First-principles data

r2SCAN run on Mg4SeTe3 (I-42m), ε_biax = -0.8% in the (001) plane finished: strain normal to the (001) plane = 1.058 %
PBEsol run on ilmenite NiTiO3 (R-3), -1.5% uniaxial strain along [0001] (remark: not the ground state) finished: net magnetic moment = 0.4 μB per atom [measured: unstrained NiTiO3 (R-3): saturation moment per atom = 0.446 μB (in a saturating field, 1.5 K, pulsed-field magnetisation)]
M05-2X run on KAg2PO3S (Cm) finished: computed smallest direct gap = 5.890 eV
PBEsol run on CdInGaSe2Te2 (C2) finished: transverse speed of sound in a polycrystal = 1.679 km/s, elastic Debye temperature = 178.8 K